* Mg3SrS4 (P4/mmm, no. 123): r2SCAN meta-GGA formation energy -1.76 eV per atom
* PbRh4La4Si3 (I4mm, no. 107): PET-MAD-S 1.6 (machine-learned potential) mean atomic volume 22.6 Å^3/atom
* calcium fluoride (P4_2/mnm, no. 136): PBEsol+D3 mean atomic volume 15.4 Å^3/atom; vs measured: CaF2 (Fm-3m): volume 13.59 Å³/atom (diffraction)
* alpha-titanium (P6_3/mmc, no. 194), -2.4% biaxial strain in the (10-10) plane: vdW-DF (remark: without LO-TO splitting) highest phonon wavenumber at q = 0 (without LO–TO splitting) 211 cm-1
* Ag4PdRh (Pmmm, no. 47): SevenNet-0 (machine-learned potential) formation energy 0.10 eV per atom
* VScB4 (Immm, no. 71), on the lattice of ScTaB4: DFT (PBEsol) total EPC strength λ 0.139, conduction-electron mean free path at 300 K 17.09 nm
* Ge5Si3 (Pm, no. 6), +1.2% biaxial strain in the (001) plane: Tersoff (force field) min. optical phonon freq. at Γ (imag. as negative) 115.1 cm-1
* RbCsSc2S4 (P-6m2): DFT (PBEsol) (remark: without LO-TO splitting) highest phonon wavenumber at q = 0 (without LO–TO splitting) 359 cm-1
* Ga2Cu2ScCa (P-3m1, no. 164): DFT (PBEsol) mean atomic volume 18.0 Å^3/atom
* chalcostibite copper antimony disulfide: PET-MAD-S 1.6 (machine-learned potential) mean atomic volume 20.9 Å^3/atom; vs measured: volume 20.69 Å³/atom (diffraction)
* CoIrMoW (Pmmm, no. 47): DFT (PBEsol) (remark: without LO-TO splitting) highest phonon wavenumber at q = 0 (without LO–TO splitting) 230 cm-1
* HgCPN (P2_1/m, no. 11): rVV10 formation energy 0.27 eV per atom